compound  space group  system  experimental value  theory  cell volume per atom [Å^3/atom]
TaIrSi  Pnma, #62  -  volume 14.64 Å³/atom (diffraction)  r2SCAN  15
Mg₂₄NiB₈N₂₄  P3m1, #156  treated as non-magnetic  -  r2SCAN  12
Ag₁₆BiIn₁₅Se₁₆S₁₆  C2, #5  -  -  HSEsol  26
Sc₃₀Ti₆N₃₇  P1, #1  treated as non-magnetic  -  r2SCAN  11
Ca₃₅PdN₁₂Te₁₈  P1, #1  -  -  r2SCAN  25
FeGe8As7Te20  Cm  no spin  -  r2SCAN+rVV10  27
ordered Mg₀.₅Hg₀.₂₅Cd₀.₂₅Te  I4̄2m, #121  -  -  r2SCAN+rVV10  34
LiBaSb  P63/mmc  -  volume 31.22 Å³/atom (293 K, diffraction)  r2SCAN  32
Ag₂CdSnSeS₃  Cm, #8  -  -  r2SCAN+rVV10  25
ordered Mg₀.₄Zn₀.₆Se₀.₂S₀.₈  Imm2, #44  -  -  r2SCAN  21
BaMnAsF  P4/nmm, #129  -  -  r2SCAN+rVV10  21
In₄Se₃S₂  C2/m, #12  -  -  r2SCAN+rVV10  28
Tl₂Cu₂SnTe₄  Ibam, #72  -  -  r2SCAN+rVV10  30
AgNb₂Se₄  Pnma, #62  -  -  r2SCAN  23
Fe₂Co₂Al  I4/mmm, #139  -  -  r2SCAN  12
Ru2Be2Ga  P4/mbm  -  -  r2SCAN  11